We ran DFT (PBEsol) on Fe2AlGe (P4/mmm) and found that its volume per atom is 11.3 Å³ per atom.
When the Mo-Ni-Ga compound MoNiGa (I4mm, No. 107) is calculated with MACE-MPA-0 (machine-learned potential), the volume per atom is 13.5 Å³ per atom.
We ran PET-OMat-S (machine-learned potential) on Cu2SiSe3 (Imm2, No. 44) (at 2 GPa) and found that its volume per atom is 20.7 Å³ per atom.
When ordered Cd0.5Hg0.5S0.5Te0.5 (Cm, No. 8) is calculated with PET-OMAD-S (machine-learned potential), the volume per atom is 29.4 Å³ per atom.
We ran DFT (r2SCAN) on WScBaNaO6 (F-43m, No. 216) and found that its volume per atom is 13.1 Å³ per atom.
When the rhenium iron boride ReFeB2 (Amm2, No. 38) is calculated with DFT (PBEsol), the volume per atom is 8.9 Å³ per atom.
We ran PET-MAD-S 1.6 (machine-learned potential) on Mo2W5 (R-3m) and found that its volume per atom is 15.9 Å³ per atom.
We ran r2SCAN+rVV10 on the cadmium mercury selenide Cd2HgSe3 (Cm, No. 8) and found that its volume per atom is 28.6 Å³ per atom.
When the Ti-Ni compound TiNi (Pnma, No. 62) is calculated with SOGGA11 (remark: doubtful: it relaxed to a cell whose proportions differ from the given one's by over 8%), the volume per atom is 14.7 Å³ per atom. Measurements on TiNi (P21/m) find a volume of 13.64 Å³/atom (diffraction).
We ran DFT (r2SCAN) on In3BAl2Sb6 (Pmm2, No. 25) and found that its volume per atom is 30.0 Å³ per atom.
We ran DFT (PBEsol) on the sodium lithium niobium oxide NaLi2Nb3O6 (Cm, No. 8) and found that its volume per atom is 10.1 Å³ per atom.
We ran DFT (PBEsol) on rhombohedral Al4C3 (R-3m, No. 166) (-2.4% uniaxial strain along [11-20]) and found that its volume per atom is 11.3 Å³ per atom. As measured, unstrained Al4C3 (R-3m) has a volume of 11.42 Å³/atom (diffraction).
We ran SOGGA on NiAs-type SnIr and found that its volume per atom is 19.0 Å³ per atom. As measured, it has a volume of 19.05 Å³/atom (diffraction).
We ran DFT (r2SCAN) on delafossite AlAgO2 (R-3m, No. 166) (+2.4% biaxial strain in the (10-10) plane) and found that its volume per atom is 11.4 Å³ per atom. In the lab, unstrained AlAgO2 (P63/mmc) shows a volume of 11.09 Å³/atom (diffraction).
When the Mg-In compound MgIn3 (I4/mmm, No. 139) is calculated with PET-OMAD-S (machine-learned potential), the volume per atom is 23.9 Å³ per atom.
We ran MS2 on the calcium tin sulfide CaSnS2 (P4/mmm, No. 123) and found that its volume per atom is 23.7 Å³ per atom.
When CrSiTe3 (R-3) is calculated with HSE06+D3(BJ), the volume per atom is 25.6 Å³ per atom.
We ran hybrid DFT (HSE06) on the yttrium manganese aluminum carbide YMn2Al2C (P4/mmm, No. 123) (remark: doubtful: the cell isn't fully relaxed) and found that its volume per atom is 14.6 Å³ per atom.
When NiAs-type TiAs (P63/mmc, No. 194) (at 4 GPa) is calculated with vdW-DF3-opt1, the volume per atom is 16.8 Å³ per atom.
We ran HSEsol+SOC on the Ta-Ga compound Ta2Ga (P63/mmc, No. 194) and found that its volume per atom is 16.4 Å³ per atom.
When BiAlSb2S6 (R3m) is calculated with PET-OMAD-S+D3(BJ) (machine-learned potential), the volume per atom is 21.2 Å³ per atom.
When BaAu2SnS2Se2 (C2) is calculated with DFT (r2SCAN), the volume per atom is 28.3 Å³ per atom.
When the zirconium silver oxide ZrAg5O3 (P31m, No. 157) is calculated with DFT (r2SCAN), the volume per atom is 15.3 Å³ per atom.
When the zinc tin phosphide ZnSnP2 (R3m, No. 160) is calculated with DFT (r2SCAN), the volume per atom is 22.6 Å³ per atom.